First-principles data

NiAu3 [I4/mmm], Pd_Au defect (site 3 of 3), 16.7% Pd doping by r²SCAN → lattice parameter along the a axis 3.955 angstrom, cell length c 15.80 angstrom, average distance from the dopant site to its 12 nearest neighbors 2.778 angstrom, volumetric strain based on volume per atom -2.177 %
RuSn2 [I4/mcm], Fe_Sn defect, 1 of 16 replaced by r²SCAN → lattice parameter along the a axis 6.343 angstrom, cell length c 5.773 angstrom, average distance from the dopant site to its 15 nearest neighbors 3.200 angstrom, volumetric strain based on volume per atom -1.149 %
Rh2Ni3(0 0 1) surface [Immm], d_slab = 6.4 Å by r²SCAN → vacuum work function 4.5 eV
ilmenite-type zinc metagermanate, Pt_Ge defect, 1 of 8 replaced by r²SCAN → calculated widest DOS gap near the Fermi level EF 2.564 eV, calculated occupied-unoccupied gap 2.564 eV
Sr4Zn [I4/m] by PET-MAD-S 1.6 (machine-learned potential) → lowest Γ-point phonon frequency excluding acoustic modes (imaginary reported as negative) 52.16 1/cm
RhPd2Cu9 [P4/mmm], Zn_Pd defect, 1 of 8 replaced by MACE-MPA-0 (machine-learned potential) → substitutional energy 0.1 eV
TiV2N [P4/nmm], neutral vanadium on the Ti site, relative to the pure elements, supercell of 32 atoms by r²SCAN → ΔEf 1.2 eV
TiPd7 [I4/mmm] by HSE06 → calculated E_gap 0.0 eV
Ba2ScAsO6 [Fm-3m], F substituting for O, 1 in 24 by PBEsol (remark: doubtful) → substitutional energy -0.1 eV
SrCo2Sb2 [I4/mmm], (101) surface, 8.0 Å film by r²SCAN → D(E) averaged from about 0.2 eV below to about 0.2 eV above EF 0.623 states/eV per atom, spin polarization around the Fermi energy -15.86 %, maximum spin magnetic moment on a single atom 1.757 μ_B
L12 Pt3Sn [Pm-3m] by r2SCAN+D3(BJ)-ATM+SOC (remark: doubtful: it includes the strain energy of another functional's geometry) → heat of formation -0.4 eV per atom [measured: formation enthalpy = -200 kJ/mol, or -0.52 eV per atom (give or take 0.022, at 298 K, by direct calorimetry)]
Hf3ZrSeTe7 [Cm], sheet, 1 layer by rVV10 → vacuum work function 4.8 eV